Simulation summary

| Formula | Symmetry | Theory | Result | observed |
|---|---|---|---|---|
| hcp Nb | - | LDA | volume 17.5 Å³/atom | Nb (Im-3m): volume 18.56 Å³/atom (diffraction) |
| CuPt-ordered InGaAs2 | R3m | PBE+D3 | energy relative to the Cm structure 12.65 meV/atom | - |